Within PET-MAD-S 1.6 (machine-learned potential), a neutral As-on-Pd antisite (next to 2 As and 2 P) in Sr2Pd4As2SbP in P4mm (30-atom cell, from the pure elements) is found to have a ΔE<sub>f</sub> of 1.85 eV.
S substituting for As in Rb3As in P63/mmc (1 in 6) was studied in SCAN (remark: doubtful: it includes the strain energy of another functional's geometry), where its substitution energy equals -1.43 eV.
Within DFT (PBEsol), ZnSnO<sub>3</sub> in C2/m, #12 is found to have a G<sub>H</sub> of 46.06 GPa and a polycrystalline Young's modulus (Hill) of 123.5 GPa.
A (010) surface slab of NbWO<sub>4</sub> (t<sub>film</sub> ≈ 11 Å, surface ∥ parent {110}_tet, S replacing the outermost O) was studied in DFT (PBE), where its vacuum work function equals 4.41 eV.
Within DFT (PBEsol), PtPdGeSi in Pmn2<sub>1</sub>, #31 is found to have a mean atomic volume of 15.4 Å3/atom.
PdAu in R-3m, #166 (biaxial ε<sub>∥</sub> = +0.8% in (0001) ∥ {111}_cubic) was studied in DFT (PBEsol) (remark: doubtful), where its DOS within ~0.4 eV of E<sub>F</sub> equals 0.680 states/eV per atom.
Within DFT (PBE), ordered Zr<sub>0.5</sub>Ti<sub>0.5</sub>Si<sub>2</sub> (110) in F222, #22 (6.4 Å thick film) is found to have a ⟨d<sub>NN</sub>⟩ of 2.507 Å, a distance between the top and bottom atomic planes of the slab of 5.717 Å and a shortest interatomic distance of 2.431 Å.
Within DFT (PBEsol), AuCu I (110) (10.0 Å thick film) is found to have a ⟨d<sub>NN</sub>⟩ of 2.637 Å, a distance between the top and bottom atomic planes of the slab of 8.017 Å and a shortest interatomic distance of 2.618 Å.
As measured, undoped YTaO4 (phase not stated) has an optical gap of 5.2 eV (luminescence excitation spectrum). Hf substituting for Ta in YTaO4 in C2/m (16.7% Hf) was studied in DFT (PBE), where its calculated width of the largest electronic gap close to E<sub>F</sub> equals 3.732 eV and its calculated energy of the lowest unoccupied state relative to the highest occupied state equals 0.097 eV.
L21 FeCo<sub>2</sub>Si (110) (7.8 Å thick film) was studied in DFT (PBEsol), where its vacuum work function equals 4.95 eV.
Within DFT (PBEsol), In<sub>2</sub>GaAlP<sub>4</sub> in Cm, #8 is found to have a calculated lowest direct bandgap of 0.930 eV.
Within SevenNet-0 (machine-learned potential), TaV<sub>2</sub>Co<sub>6</sub>Ni<sub>3</sub> in R-3m, #166 is found to have a C44 of 51.21 GPa, a Γ-point frequency of the computational cell's topmost phonon branch of 288.8 cm^-1, an alloy formation enthalpy from the R-3m parent compounds VCo<sub>2</sub>Ni and TaCo<sub>2</sub>Ni of 25.44 meV atom⁻¹, an isotropic Poisson ratio (VRH) of 0.372, a longitudinal sound speed in the polycrystalline material of 5.561 km s⁻¹ and an aggregate shear-wave velocity V<sub>S</sub> of 2.507 km s⁻¹.
Within RPBE, hexagonal antiperovskite Ba<sub>3</sub>NSb (11-20) in P6<sub>3</sub>/mmc, #194 (7.6 Å thick film) (remark: doubtful: it includes the strain energy of another functional's geometry) is found to have a γ<sub>surf</sub> of 0.48 J/m².
Within PET-OMat-S (machine-learned potential), Nb<sub>3</sub>NiZn (110) in I4mm, #107 (7.0 Å thick film) is found to have a γ<sub>surf</sub> of 1.78 J/m².
ordered AlP<sub>0.5</sub>Sb<sub>0.5</sub> (11-20) in P3m1, #156 (4.1 Å thick film) was studied in HSEsol, where its electron affinity equals 3.64 eV.
Na substituting for Mg in SrMgF4 in Cmc21 (1 in 4) was studied in PET-OMat-S (machine-learned potential), where its substitution energy equals 5.71 eV.
Experimentally, the (110) surface of GaP (F-43m) has an ionisation energy of 6.01 eV ((110) face). The (110) surface of zinc-blende GaP in F-43m (17.3 Å film) was studied in rSCAN, where its IP equals 5.64 eV.
Zr substituting for Ti in B2 TiRu in Pm-3m, #221 (on 1 of 16 sublattice sites) was studied in DFT (PBE), where its DOS within ~0.4 eV of E<sub>F</sub> equals 0.304 states/eV per atom.
Experimentally, SiO2 (P43212) has a formation enthalpy of -3.142 eV/atom (α-cristobalite, 298 K). alpha-cristobalite SiO<sub>2</sub> in P4<sub>3</sub>2<sub>1</sub>2, #96 was studied in DFT (LDA) (remark: doubtful: it includes the strain energy of another functional's geometry), where its enthalpy of formation equals -3.03 eV/atom.
Within DFT (LDA), a neutral vacant Tl site in TlI in I4/mmm, #139 (+1% biaxial (001) strain, 32-atom supercell, I-rich conditions) (remark: doubtful) is found to have a ΔE<sub>f</sub> of -0.07 eV.
Within DFT (PBEsol), a neutral vacant O site (next to 1 Mo) in ordered Mo<sub>0.5</sub>W<sub>0.5</sub>O<sub>3</sub> in P4mm, #99 (32-atom supercell, referenced to the pure elements) (remark: doubtful: it includes the strain energy of another functional's geometry) is found to have a ΔE<sub>f</sub> of 3.00 eV.
O substituting for C in Ta<sub>2</sub>W<sub>3</sub>CN<sub>4</sub> in P-6m2, #187 (on 1 of 4 sublattice sites) was studied in DFT (PBE) (remark: doubtful: it includes the strain energy of another functional's geometry), where its substitution energy equals -2.34 eV.
Within r²SCAN+rVV10, Bi substituting for Se (next to 1 Mo and 2 W) in a sheet of WMoS2Se2 (1 in 12) (remark: doubtful) is found to have an IP of 5.99 eV.
M'-LuTaO<sub>4</sub> in P2/c, #13 was studied in DFT (r2SCAN), where its Γ-point frequency of the computational cell's topmost phonon branch equals 821.2 cm^-1.